PBEsol0 gives Pb2SSe (space group P3m1) a theoretical energy gap of 2.2 eV. In the lab, PbS0.5Se0.5 (alloy, Fm-3m) shows a band gap of 0.33 eV (300 K). HSE06@PBE gives AsP (space group Cmc2₁, orthorhombic) (remark: doubtful: the gap is so narrow that the bands may be crossed or inverted) a theoretical energy gap of 0.1 eV. When P0.5As0.5 (alloy, Cmce) is measured, the band gap is 0.26 eV (absorption edge from polarised infrared reflection). B3LYP predicts that CdZnO₂ (space group Pmc2₁, orthorhombic) has a theoretical energy gap of 1.9 eV. PBE gives VMoSTe₃ (space group P3m1, trigonal) (on the lattice of WMoSTe3) a theoretical energy gap of 0.0 eV. PBEsol predicts that Li₂MgSn (space group P4/mmm, tetragonal) has a theoretical energy gap of 0.0 eV. PBEsol gives Bi₂TaSbO₈ (space group Cm, monoclinic) a theoretical energy gap of 2.7 eV. HSE06 predicts that a sheet of ScGeBiTe4 has a theoretical energy gap of 1.3 eV. revPBE predicts that α-lithium aluminate (space group R3̄m, rhombohedral) (+0.5% biaxial strain in the (11-20) plane) has a theoretical energy gap of 6.8 eV. PBEsol predicts that CuRu₂P₂I₂ (space group F4̄3m, cubic) has a theoretical energy gap of 0.0 eV. HSE06 gives HfTi3O8 (space group Immm) a theoretical energy gap of 3.5 eV. PBE gives CaTaSbO6 (space group F-43m) a theoretical energy gap of 2.2 eV. GW (G0W0@PBE) gives HfZrS₂Se₂ (space group Pm, monoclinic) (+0.8% uniaxial strain along [010]) a theoretical energy gap of 1.1 eV. PBEsol predicts that MgZnSSe (space group P4/mmm, tetragonal) has a theoretical energy gap of 0.0 eV. HSEsol gives CuPt-ordered InGaSb₂ a theoretical energy gap of 0.0 eV. As measured, Ga0.5In0.5Sb (alloy, F-43m) has a band gap of 0.43 eV. HSE06 gives cubic strontium titanate (+3% uniaxial strain along [001], other dimensions held) a theoretical energy gap of 3.1 eV. In experiments on unstrained SrTiO3 (perovskite, Pm-3m), the band gap is 3.3 eV. AM05 predicts that Ti₃Ta₃C₄Si₂ (space group P3m1, trigonal) (+4.5% biaxial strain in the (10-10) plane, other dimensions held) has a theoretical energy gap of 0.0 eV. PBE0@PBE predicts that K₂BiSbO₆ (space group R3, rhombohedral) (-3% biaxial strain in the (10-10) plane) has a theoretical energy gap of 3.6 eV. HSE06@PBE predicts that ilmenite-type sodium niobate (space group R3̄, rhombohedral) has a theoretical energy gap of 6.1 eV. When NaNbO3 (perovskite, Pbcm) is measured, the band gap is 3.3 eV. HSEsol predicts that KNa₂Cl₃ (space group Immm, orthorhombic) (+3% uniaxial strain along [100], other dimensions held) has a theoretical energy gap of 6.2 eV. PBE gives ReO3-type tungsten trioxide (+2.4% uniaxial strain along [111]) a theoretical energy gap of 0.6 eV. Experimentally, unstrained WO3 (P21/c) has a band gap of 2.75 eV (crystalline). PBEsol predicts that Hf₂SSe₂Te (space group P3m1, trigonal) (+2.4% biaxial strain in the (0001) plane) has a theoretical energy gap of 0.0 eV. HSE06@PBE gives GeSi₅N₈ (space group I4̄, tetragonal) (+1% biaxial strain in the (001) plane) a theoretical energy gap of 5.1 eV. HSE06 predicts that Hf2ZrVO8 (space group Cmmm) (-1.2% biaxial strain in the (001) plane) has a theoretical energy gap of 2.7 eV. WC gives W₃MoO₁₂ (space group P4, tetragonal) a theoretical energy gap of 0.7 eV. r2SCAN+rVV10 predicts that NbSnS₂Se₂ (space group P6̄m2, hexagonal) (at 6 GPa) has a theoretical energy gap of 0.0 eV. HSE06@PBE gives an ultrathin sheet of molybdenum trioxide (MoO₃) (+1.5% biaxial strain in its plane) a theoretical energy gap of 3.5 eV. optB88-vdW predicts that SrPbRu₂O₆ (space group I4̄2m, tetragonal) (-0.5% biaxial strain in the (110) plane) has a theoretical energy gap of 0.0 eV. r2SCAN predicts that LiMgPtSn (space group F4̄3m, cubic) has a theoretical energy gap of 0.0 eV. PBEsol predicts that LaMnBiO (space group P4/nmm, tetragonal) (at 4 GPa) has a theoretical energy gap of 0.2 eV. PBE predicts that CaIrO₂S (space group P4/mmm, tetragonal) has a theoretical energy gap of 0.0 eV. PBEsol gives YAl₄N₅ (space group C2/m, monoclinic) a theoretical energy gap of 1.8 eV. LDA predicts that NiCo2Ge2 (space group P3m1) has a theoretical energy gap of 0.0 eV.